First-principles data

## orthorhombic CTe2 (Pbcn), under 2 GPa pressure
SCAN results
remark: doubtful: it includes the strain energy of another functional's geometry
enthalpy relative to the P42/mnm structure: -43.17 meV/atom

## Ti3Pd5 (P4/mmm)
PET-OMAD-S (machine-learned potential) results
volume: 15 Å³/atom

## Eu3Hf2S7 (Cccm)
PBE+U results
net moment: 1.8 μB/atom

## Kr (Im-3m)
HSE06+D3 results
volume: 57 Å³/atom

## trigonal CuZrF6 (P-3)
rev-vdW-DF2 results
energy of formation: -2.9 eV/atom

## HfTiAsSb (P63mc)
revTPSS results
energy of formation: -0.7 eV/atom

## Fe10CoPd (C2/m), +2% uniaxial strain along [010]
r2SCAN+rVV10 results
net moment: 2.5 μB/atom

## trigonal Nb2Ir3Ru3 (P-3m1)
GGA-PBEsol results
density of states within about 0.4 eV of the Fermi level: 0.960 states/eV per atom
shear modulus (Hill average): 161.6 GPa
Young's modulus (Hill average): 414.5 GPa
elastic constant C11: 525.6 GPa
elastic constant C12: 223.6 GPa
elastic constant C13: 194.6 GPa

## triclinic C9H7N5 (P-1), under 4.5 GPa pressure
HSE06+D3 results
volume: 8 Å³/atom
observed: C9H7N5 (P-1) at ambient pressure: volume 10.68 Å³/atom (293 K, diffraction)

## monoclinic CoNi2Ag3Pt6 (Pm)
EAM (force field) results
shear modulus (Hill average): 37.92 GPa
Young's modulus (Hill average): 106.8 GPa
Poisson's ratio (Hill average): 0.408
longitudinal speed of sound in a polycrystal: 3.861 km/s
transverse speed of sound in a polycrystal: 1.524 km/s
elastic Debye temperature: 212.5 K

## tetragonal NbCo3 (I4/mmm)
GGA-PBEsol results
density of states within about 0.2 eV of the Fermi level: 1.126 states/eV per atom
mean Fermi velocity: 2.414 10⁵ m/s
largest spin moment on one atom: 0.866 μB

## tetragonal Pt5Ni4Cu (P4/mmm)
GGA-PBEsol results
energy of formation: -0.1 eV/atom

## monoclinic Hf2PtSe3Te3 (Cm), +1.6% strain applied along the [100] axis
r2SCAN+D3(BJ) results
volume: 27 Å³/atom

## monoclinic C7H5P (Pc), -0.5% strain applied along the [010] axis
HSE06+BSE results
energy of the lowest bright exciton: 2.835 eV

## orthorhombic LaYAl2O6 (Imm2), +1.6% strain applied along the [100] axis
r²SCAN results
mean electron mass: 0.76 m_e

## trigonal Sn3Ge2Si3 (P3m1), under 1 GPa pressure
r²SCAN results
lattice constant a: 4.122 Å
lattice constant c: 13.88 Å
density: 4.762 g/cm³
mean distance to the nearest neighbour: 2.498 Å
shortest distance from Sn to its first shell of neighbours: 2.552 Å
longest distance from Sn to its first shell of neighbours: 2.715 Å

## rhombohedral ScB6As7 (R3), keeping the AlB6As7 lattice
PET-OMat-S (machine-learned potential) results
shear modulus (Hill average): 54.86 GPa
Young's modulus (Hill average): 143.1 GPa
elastic constant C11: 184.4 GPa
elastic constant C12: 81.07 GPa
elastic constant C13: 84.03 GPa
elastic constant C33: 235.3 GPa

## CdSnSeTe, sheet
GGA-PBEsol results
remark: doubtful
electron affinity: 4.5 eV

## rhombohedral TaSeS (R3m), ordered R3m structure with 40% unlike-atom pairs
mBEEF results
remark: doubtful: it includes the strain energy of another functional's geometry
energy relative to the R3m order with 15% unlike pairs: -9.814 meV/atom

## monoclinic Rh2Cu4Al (C2/m)
r²SCAN results
calculated band gap: 0.0 eV

## NiCuGaAl (F-43m)
HSE results
remark: without LO-TO splitting
top optical phonon: 279 cm-1

## cubic Mo4GaTe4Se4 (F-43m), +1.5% biaxial strain in (001), no Poisson relaxation
TM results
remark: doubtful: the smearing may have much effect on the result
net moment: 0.1 μB/atom

## orthorhombic Zr5In3 (Cmmm)
HSE12s results
density of states within about 0.2 eV of the Fermi level: 0.711 states/eV per atom

## alpha-PbO2-type SnO2 (Pbcn)
GGA-PBEsol results
remark: doubtful
hole mass (harmonic mean over directions): 2.208 m_e

## CrMn2Co (Fm-3m)
r²SCAN results
remark: doubtful: the run may have ended in a false, metastable or unconverged electronic or spin state
elastic constant C12: 149.5 GPa
elastic constant C44: 70.12 GPa
largest spin moment on one atom: 3.408 μB

## BaVMnP2 (I-4m2), -2.25% biaxial strain in the (001) plane
GGA-PBEsol results
lattice constant a: 3.691 Å
lattice constant c: 13.35 Å
density: 5.573 g/cm³
mean distance to the nearest neighbour: 2.510 Å
shortest distance from Ba to its first shell of neighbours: 3.240 Å
longest distance from Ba to its first shell of neighbours: 3.240 Å

## tetragonal Pt4Ni3PdAu4Al4 (I4mm)
HSE results
energy of formation: -0.6 eV/atom

## tetragonal Fe5Zn4Si (P4/mmm)
GGA-PBEsol results
density: 8.065 g/cm³
mean distance to the nearest neighbour: 2.493 Å
lattice constant a: 2.629 Å
lattice constant c: 16.95 Å
mean distance from the Zn site to its first shell of neighbours: 2.650 Å

## NiBr2 (Pa-3)
GGA-PBEsol results
remark: not the ground state; doubtful
bulk modulus: 75 GPa
observed: NiBr2 (R-3m): bulk modulus 26.8 GPa

## hexagonal RbLaS2 (P63/mmc)
r²SCAN results
calculated band gap: 3.0 eV
observed: RbLaS2 (R-3m): band gap 3.84 eV (doped, band edge in photoluminescence excitation)

## monoclinic Pb6Cd4Se4TeS5 (Pm)
HSE results
volume: 26 Å³/atom

## monoclinic In5Ga3Sb8 (C2/m)
BEEF-vdW results
remark: doubtful: it includes the strain energy of another functional's geometry
energy of formation: 0.1 eV/atom